{"compound": "calcium tin oxide", "space_group": "I4/mcm", "method": "HSE06", "cell volume per atom [Å^3/atom]": 12.5, "observed": "CaSnO3 (Pm-3m): volume = 10.97 Å³/atom (diffraction)"}
{"compound": "Ta₂VWN₄", "space_group": "P3m1", "system": "-3.6% (0001) biaxial strain", "method": "PET-OMat-S (machine-learned potential)", "cell volume per atom [Å^3/atom]": 9.6}
{"compound": "beta-acetonitrile (MeCN)", "system": "[010] axis strained uniaxially by +3%", "method": "HSE06+D3", "cell volume per atom [Å^3/atom]": 10.2, "observed": "unstrained C2H3N (Cmc21): volume = 10.74 Å³/atom (206 K, diffraction)"}
{"compound": "cyclohexaselenium (selenium)", "system": "at 4.5 GPa", "method": "r2SCAN+D3(BJ)", "cell volume per atom [Å^3/atom]": 22.8, "observed": "Se (R-3) at ambient pressure: volume = 27.51 Å³/atom (diffraction)"}